{"compound": "ordered Ta0.5Nb0.5O2", "space_group": "Cmmm", "method": "GGA-PBEsol", "calculated band-gap energy [eV]": 0.00}
{"compound": "AlCu", "space_group": "P3m1", "experimental value": "AlCu (C2/m): volume = 14.03 Å³/atom (diffraction)", "method": "GGA-PBEsol", "atomic volume [Å3/atom]": 13.5}
{"compound": "Hg2PbTe4Zn", "space_group": "Pmm2", "system": "under biaxial strain of +1% in the (001) plane", "method": "HSE", "calculated E_g (direct) [eV]": 1.232}
{"compound": "NiZn3", "space_group": "Pm-3m", "system": "keeping the NiPt3 lattice", "method": "GGA-PBEsol", "mean nearest-neighbour (NN) spacing [Å]": 2.704, "mean distance d_avg of the 12 nearest atoms from the Zn site [Å]": 2.704}
{"compound": "LiMnAs", "space_group": "P4/nmm", "system": "+0.5% biaxial strain in the (001) plane", "experimental value": "unstrained LiMnAs (tetragonal, antiferromagnetic, P4/nmm): ordered moment = 3.72 μB (for Mn, 1.6 K, neutron powder diffraction)", "method": "rSCAN", "largest single-site spin moment (m_max) [μB]": 4.085, "strain energy [meV atom⁻¹]": 0.253, "half-trace of the in-plane stress tensor (compression negative) [GPa]": 0.545}
{"compound": "Cl6Na2Sn", "space_group": "Fm-3m", "method": "GGA-PBE", "atomic volume [Å3/atom]": 27.8}
{"compound": "ordered Sc0.5Ga0.5N", "space_group": "R-3m", "method": "GGA-PBEsol", "remark": "doubtful: it includes the strain energy of another functional's geometry", "enthalpy of formation [eV/atom]": -1.10}
{"compound": "GeRuSe4", "space_group": "Cmmm", "system": "at 1 GPa", "method": "rSCAN", "electronic DOS in a window of about ±0.2 eV centered on the Fermi energy [states/eV per atom]": 0.730}
{"compound": "S2V", "system": "sheet, +2% in-plane biaxial strain", "method": "HSE", "net magnetic moment μ [μ_B/atom]": 0.33}
{"compound": "Bi3GeSbTe7", "space_group": "P3m1", "method": "GGA-PBEsol", "conduction-band effective mass [m₀]": 0.11}
{"compound": "ordered HfTa0.5Nb0.5N2", "space_group": "P-6m2", "system": "P-6m2 ordered phase, 20% dissimilar pairs", "method": "r²SCAN", "atomic volume [Å3/atom]": 11.0}
{"compound": "AlGaNP", "space_group": "P3m1", "system": "uniaxial strain ε = -2.4% along [11-20]", "method": "GGA-PBEsol", "lowest optical phonon frequency at Γ (imaginary shown as negative) [cm-1]": 107.2}